| Formula | Space group | Method | Result | observed |
|---|---|---|---|---|
| Al4CON2 | I-42m, #121 | HSE06 | calculated minimum direct band gap 3.60 eV | - |
| YHfONS | P3m1, #156 | HSE06 | calculated minimum direct band gap 3.65 eV; calculated fundamental gap including spin–orbit effects 2.75 eV | - |
| Sr3Hg3Sb4 | I-43d, #220 | r2SCANh | calculated minimum direct band gap 0.82 eV; ρ_calc 7.58 g/cc; formation energy ΔEcp relative to the most competing phases 29 meV/atom | - |
| BaLaAlGeO6 | F-43m, #216 | HSE06 | calculated minimum direct band gap 4.80 eV; ρ_calc 6.90 g/cc; formation energy ΔEcp relative to the most competing phases 128 meV/atom | - |
| YSi3O | P-3m1 | HSE06 | calculated minimum direct band gap 1.97 eV | - |
| NaAg3Si2O6 | Pca2_1, #29 | HSE06 | calculated minimum direct band gap 2.62 eV | - |
| Na4Pb2Sb2IBr | R3m, #160 | HSE06+D3 | calculated minimum direct band gap 1.11 eV; ρ_calc 5.40 g/cc; formation energy ΔEcp relative to the most competing phases 70 meV/atom | - |
| AuSbS2 | P3_121, #152 | HSE06 | calculated minimum direct band gap 1.17 eV; calculated fundamental gap including spin–orbit effects 0.65 eV | - |
| ZnO | P6_3mc, #186 | HSE06 | calculated minimum direct band gap 2.47 eV | ZnO (wurtzite, P63mc): band gap = 3.37 eV (bulk) |
| ScNbO4 | I41md | HSE06 | calculated minimum direct band gap 4.36 eV; calculated fundamental gap including spin–orbit effects 4.18 eV | ScNbO4 (monoclinic wolframite-type, P2/c): band gap = 4.8 eV (powder, UV-vis diffuse reflectance) |
| Li2SnF6 | P-31m | HSE06 | calculated minimum direct band gap 7.85 eV | - |
| InSI | Pbca | HSE06 | calculated minimum direct band gap 2.65 eV; ρ_calc 3.85 g/cc; formation energy ΔEcp relative to the most competing phases -7 meV/atom | InSI (tetragonal): density = 4.11 g/cm³ (experimental density, not X-ray) |
| CuNbO3 | R-3c | HSE06 | calculated minimum direct band gap 1.54 eV; ρ_calc 6.19 g/cc; formation energy ΔEcp relative to the most competing phases 98 meV/atom | CuNbO3 (C2/m): smallest direct gap = 2.09 eV (powder, diffuse reflectance) |
| La2(SO4)(SeO3)2 | C2/c | HSE06 | calculated minimum direct band gap 5.84 eV | - |
| Bi2Ti3O9 | P2_1/m, #11 | r2SCANh | calculated minimum direct band gap 3.02 eV; calculated fundamental gap including spin–orbit effects 2.96 eV; ρ_calc 6.93 g/cc | - |
| K3Ni2SbO6 | C2/m, #12 | r2SCAN+U | calculated minimum direct band gap 3.31 eV | - |